{"compound": "Ag2 Ge1 Hg1 S4", "space_group": "I-42m", "method": "DFT (r2SCAN)", "volume per atom [A^3/atom]": 23.1}
{"compound": "CoSi4O10", "space_group": "P4/ncc", "method": "PET-OMat-S+D3(BJ) (machine-learned potential)", "volume per atom [A^3/atom]": 13.3}
{"compound": "Ag2 Au1 Ga4 Sr1", "space_group": "I4/mmm", "method": "PET-OMat-S (machine-learned potential)", "volume per atom [A^3/atom]": 21.8}
{"compound": "Co2 Cu2 Ni1", "space_group": "P1", "method": "EAM (force field)", "volume per atom [A^3/atom]": 11.3}
{"compound": "Ti2Ir2Zn", "space_group": "P4/mbm", "method": "MACE-MPA-0 (machine-learned potential)", "volume per atom [A^3/atom]": 15.7}
{"compound": "Ba6 Ni5 O15", "space_group": "R32", "method": "DFT (r2SCAN)", "volume per atom [A^3/atom]": 13.9}
{"compound": "CdPb4Se5", "space_group": "I4/mmm", "system": "+2% biaxial strain in the (110) plane", "method": "hybrid DFT (HSE06)", "volume per atom [A^3/atom]": 29.5}
{"compound": "H8 N2 Si2", "space_group": "P2_1/c", "system": "under 2 GPa pressure", "method": "rVV10", "volume per atom [A^3/atom]": 9.1}
{"compound": "selenium", "space_group": "R-3m", "system": "under 4 GPa pressure", "method": "rVV10", "volume per atom [A^3/atom]": 24.3, "measured": "Se (P21/c) at ambient pressure: volume 28.47 Å³/atom (173 K, diffraction)"}
{"compound": "ordered Hg0.5Zn0.5S0.75Se0.25", "space_group": "R3m", "method": "DFT-PBEsol", "volume per atom [A^3/atom]": 23.1}
{"compound": "Au1 Cu1 In1 Ni1", "space_group": "P4_222", "method": "PET-OMat-S (machine-learned potential)", "volume per atom [A^3/atom]": 15.2}
{"compound": "As1 Au3 Ba6 Sb2", "space_group": "C2/c", "method": "DFT (r2SCAN)", "volume per atom [A^3/atom]": 34.0}
{"compound": "Mg1 P2 Pb1", "space_group": "I-42d", "system": "+2.4% [001] uniaxial strain", "method": "DFT-PBEsol", "volume per atom [A^3/atom]": 26.4}
{"compound": "Co3Pt2Si5", "space_group": "P4/mmm", "method": "r2SCAN+rVV10", "volume per atom [A^3/atom]": 11.9}
{"compound": "CrTlF6", "space_group": "R-3", "method": "PET-OMat-S (machine-learned potential)", "volume per atom [A^3/atom]": 18.5}
{"compound": "MgPb3SnTe5", "space_group": "R3m", "system": "R3m order with 7% unlike pairs", "method": "DFT-PBEsol", "volume per atom [A^3/atom]": 31.5}
{"compound": "NaLiBa2Nb4O12", "space_group": "I4/mmm", "system": "at 3 GPa", "method": "DFT-PBEsol", "volume per atom [A^3/atom]": 12.7}
{"compound": "Ag1 Co2 Ga1 Te4", "space_group": "I-42m", "method": "N12", "remark": "not the ground state; doubtful", "volume per atom [A^3/atom]": 25.6}
{"compound": "Ga2 Hf6 Ni1", "space_group": "P-62m", "method": "PET-OMat-S (machine-learned potential)", "volume per atom [A^3/atom]": 19.4}
{"compound": "Co3 Zn1", "space_group": "R-3m", "method": "optPBE-vdW", "volume per atom [A^3/atom]": 11.6}
{"compound": "LaAgZn2Si", "space_group": "Imm2", "method": "PET-OMAD-S (machine-learned potential)", "volume per atom [A^3/atom]": 18.8}
{"compound": "Ag2 La1 Y3", "space_group": "P4/mmm", "system": "+1.2% [110] uniaxial strain", "method": "SevenNet-l3i5 (machine-learned potential)", "volume per atom [A^3/atom]": 28.2}
{"compound": "L11 PtCu", "system": "ε_biax = -0.8% in the (10-10) plane", "method": "DFT (LDA)", "volume per atom [A^3/atom]": 13.0}
{"compound": "Ge2 In4 La2 Rh1", "space_group": "I4/mmm", "method": "DFT-PBEsol", "volume per atom [A^3/atom]": 23.6}